Simulation summary

formula	space group	system	experiment	method	calculated band gap [eV]
CaSnHgO2Cl2	Cm	-	-	HSE12s	3.28
K4AgCl5	I4	(110) surface plane, 13.5 Å slab	-	sX-LDA	4.45
Na2PdSe2	Cmc2_1	-	-	HSE06	1.60
Pd3AuBi6Sb2	R-3	(0001) surface, 4.0 Å film	-	PBEsol	0.00
La3Ta2N6	-	(101) surface slab, around 12 angstroms thick, outermost tantalum swapped out for chromium	-	HSE06	0.00
LaPtAuAl2	-	(100) surface slab, slab thickness of about 9 Å, surface indexed in the ordered cell	-	r2SCAN	0.00
RhCo3	Pm-3m	(311) surface, 5.4 Å film	-	r2SCAN	0.00
Ti6IrNi	Pm-3	-	-	r2SCAN	0.00
IrPt	I4_1/amd	(001) surface plane, 15.5 Å slab	-	HSE06	0.00
Rh3BSn	P4/mbm	(100) surface, 11.4 Å film	-	r²SCAN+SOC	0.00
Cd4Se3S	Amm2	-	-	r2SCAN	1.23
ZnO	Pbca	(100) surface plane, 8.2 Å slab	bulk ZnO (P63mc): band gap 3.37 eV (powder, 10 K, photoluminescence)	optB86b-vdW	1.24
CuSn2	Fm-3m	(110) surface plane, 11.3 Å slab	-	HSE06	0.00
CaTlSbCl6	P312	(11-20) surface plane, 10.5 Å slab	-	HSE06	3.98
Rb3NaAu2BiSb	Pm	-	-	HSE06	1.22
Ag2CrBr6	R-3	-	-	r²SCAN+rVV10	0.00